[rVV10] C₃H₆N₈O (P2₁/c), at 2 GPa: atomic volume = 9 Å³/atom [measured: C3H6N8O (P21/c) at ambient pressure: volume 9.62 Å³/atom (116 K, diffraction)]
[SG4] Zr₂Hf₂S₇Se (Cm), at 4 GPa: atomic volume = 21 Å³/atom
[PBEsol] Ag₄InSn₂Sb (I4/mmm) (remark: without LO-TO splitting): highest-frequency Γ mode without LO–TO splitting = 149 cm-1
[MEAM (force field)] rock-salt NbC (Fm-3m), -1.6% biaxial strain in the (110) plane: E_strained − E_unstrained = 11.87 meV/atom, average in-plane stress (tensile positive) = -10.17 GPa
[r2SCAN] BaLa5O8 (I-4): formation enthalpy = -3.3 eV/atom
[LDA] CS14 (R-3m), at 1.5 GPa: atomic volume = 20 Å³/atom [measured: CS14 (R-3m) at ambient pressure: volume 25.30 Å³/atom (diffraction)]
[sX-LDA] PbMoF6 (P312), -1.5% uniaxial strain along [0001]: magnetization M = 0.2 μB/atom
[vdW-DF2] Al₆N₅Sb (R3): lowest zone-centre optic mode frequency (negative when imaginary) = 123.2 cm-1
[B3LYP] Li₂PbNb₂O₇ (I4/mmm): calculated direct gap Eg,dir = 3.977 eV
[r2SCAN] Hf₃SnC₄ (Pm): average DOS within approximately ±0.2 eV of the Fermi level = 0.320 states/eV per atom
[r2SCAN] La₄YZr₃Bi₂Sb₂ (C2): mass per unit volume = 7.380 g/cm^3, mean nearest-neighbour distance = 3.174 angstrom, length of lattice vector a = 6.373 angstrom, b-axis length = 17.50 angstrom, unit-cell edge length c = 6.374 angstrom, conventional unit cell angle β = 91.20 °
[HSE06] La₃FeGaS₇ (P6₃), spins ferromagnetic (remark: doubtful: a missing or small moment may come from starting with too little spin, or none): magnetization M = 0.0 μB/atom